Crystal; Space group; System; Theory; Remark; Result; expt.
barium lead sulfide BaPbS₂; R-3m, rhombohedral; -2% uniaxial strain parallel to [11-20]; GGA-PBEsol; -; electron effective mass m* 0.26 m₀; -
copper zinc oxide CuZnO₂; R3m, rhombohedral; -; r²SCAN; -; calculated energy gap 0.0 eV; -
lanthanum ruthenium cobalt oxide La₂RuCoO₆; Fm-3m, cubic; -; LDA; -; magnetic moment per atom 0.4 μB per atom; -
indium aluminum oxide InAlO₃; R32, rhombohedral; -; GGA-PBE; -; atomic volume 11 Å³ per atom; -
B2NP; R3m; +1.6% biaxial strain in the (11-20) plane, other dimensions held; GGA-PBEsol; -; "strain energy 7.904 meV per atom; average in-plane stress (tensile positive) 8.948 GPa"; -
vanadium chloride VCl; Fm-3m, cubic; -; LDA; not the ground state; "DOS within ~0.2 eV of EF 1.611 states/eV per atom; mean Fermi speed 2.896 10⁵ m/s; DOS spin polarization near EF 62.65 %; highest spin magnetic moment among all atomic sites 2.156 μB"; -
GePbC₂; R3m, rhombohedral; -; r²SCAN; -; "DOS within ~0.2 eV of EF 0.338 states/eV per atom; mean Fermi speed 4.990 10⁵ m/s"; -
ordered WS₁.₅Se₀.₅; P3m1, trigonal; +3% uniaxial strain parallel to [11-20]; PBE+D3(BJ); -; atomic volume 18 Å³ per atom; -
titanium molybdenum selenide TiMoSe₄; P-3m1, trigonal; -; LDA (VWN); -; calculated energy gap 0.0 eV; -
Ce-Mg compound CeMg; Pm-3m, cubic; -; PW91; -; mean Fermi speed 0.813 10⁵ m/s; -
lanthanum nickel tin oxide La₂NiSnO₆; P2₁/c, monoclinic; +0.5% (001) biaxial strain; r²SCAN; -; highest spin magnetic moment among all atomic sites 1.659 μB; -
scandium indium gallium oxide ScInGa₂O₆; R3, rhombohedral; R3 ordering, 50% unlike pairs; GGA-PBEsol; -; atomic volume 11 Å³ per atom; -
gold copper antimonide Au₃Cu₅Sb₈; P-3m1, trigonal; +2% (0001) biaxial strain; MACE-MPA-0 (machine-learned potential); -; atomic volume 22 Å³ per atom; -
BaSrHf2O6; Fm-3m; -; r²SCAN; doubtful: it includes the strain energy of another functional's geometry; ΔEf -3.7 eV per atom; -
Nb-W-Al compound NbWAl₁₀; P312, trigonal; -1.5% (0001) biaxial strain; GGA-PBEsol; -; atomic volume 15 Å³ per atom; -
Mn-Fe-Pt-Ni compound MnFe₂Pt₂Ni₇; Pmmm, orthorhombic; +2% uniaxial strain parallel to [001]; GGA-PBE; -; "DOS within ~0.4 eV of EF 0.879 states/eV per atom; DOS spin polarization near EF -36.69 %; highest spin magnetic moment among all atomic sites 3.533 μB; strain energy 2.404 meV per atom; σ (uniaxial, tension positive) 3.171 GPa"; -
Ba2CuCo2O5; Immm; -; PBE+U; -; atomic volume 14 Å³ per atom; -
Li-Pb compound Li₂Pb₅; P4/mbm, tetragonal; -; GGA-PBEsol; -; atomic volume 26 Å³ per atom; -
TaSbO₅; Cmmm, orthorhombic; -; r2SCAN+rVV10; -; electron effective mass m* 0.39 m₀; -
sodium manganese fluoride NaMnF₃; Pm-3m, cubic; -; GGA-PBEsol; doubtful; directional harmonic mean hole mass ⟨1/mh*⟩⁻¹ 2.627 m₀; -
hafnium titanium vanadium silicide HfTiV₂Si₄; Pmmm, orthorhombic; -; optB88-vdW; -; DOS within ~0.2 eV of EF 0.581 states/eV per atom; -
barium iron chromium fluoride Ba₂FeCrF₉; P2₁, monoclinic; -; PBE+U; -; "lattice parameter along the a axis 5.875 Å; b 7.699 Å; c-axis lattice parameter 9.064 Å; lattice parameter β (conventional cell) 91.70 degrees"; -
niobium vanadium oxide NbVO₄; Cmmm, orthorhombic; -; PET-OMat-S (machine-learned potential); -; atomic volume 12 Å³ per atom; -
thorium sulfide ThS₂; Pnma, orthorhombic; keeping the ThSe₂ lattice; HSE; -; calculated energy gap 2.5 eV; -
fcc Sb; Fm-3m, cubic; -; PBE+SOC; -; calculated energy gap 0.0 eV; Sb (amorphous): band gap 0.1 eV
B₃NP₂; P3m1, trigonal; -0.75% uniaxial strain parallel to [11-20]; PET-OMAD-S (machine-learned potential); -; atomic volume 10 Å³ per atom; -
InGa2AlP4; Pm; -; GGA-PBEsol; -; "crystallographic density Dx 3.929 g cm⁻³; nearest-neighbor distance averaged over all atoms 2.378 Å; lattice parameter along the a axis 5.546 Å; b 3.923 Å; c-axis lattice parameter 7.869 Å; lattice parameter β (conventional cell) 90.04 degrees"; -
Bi₂O₂Se; I4/mmm, tetragonal; +3% uniaxial strain parallel to [001]; HSE06@PBE; -; calculated direct gap Eg,dir 2.307 eV; -
vacancy-ordered double perovskite Cs₂SnCl₆; Fm-3m, cubic; +2% (001) biaxial strain; GW (G₀W₀@PBE); -; calculated direct gap Eg,dir 5.275 eV; unstrained Cs2SnCl6 (Fm-3m): optical gap 4.53 eV (powder, diffuse reflectance)
YScGa6N8; C2/m; -; SevenNet-0 (machine-learned potential); -; ΔEf -0.5 eV per atom; -
MoRu2Ir2Al4; P3m1; -; r²SCAN; -; "lattice parameter along the a axis 4.086 Å; c-axis lattice parameter 10.49 Å; crystallographic density Dx 8.659 g cm⁻³; nearest-neighbor distance averaged over all atoms 2.489 Å; minimum distance from Mo to its nearest neighbors 2.493 Å; longest Mo bond length in the first coordination shell 2.670 Å"; -
cubic SrTiO3; Pm-3m; +2% biaxial strain in the (001) plane; PBEsol+SOC; -; calculated energy gap 1.8 eV; unstrained SrTiO3 (cubic perovskite, Pm-3m): band gap 3.3 eV (indirect, approximate)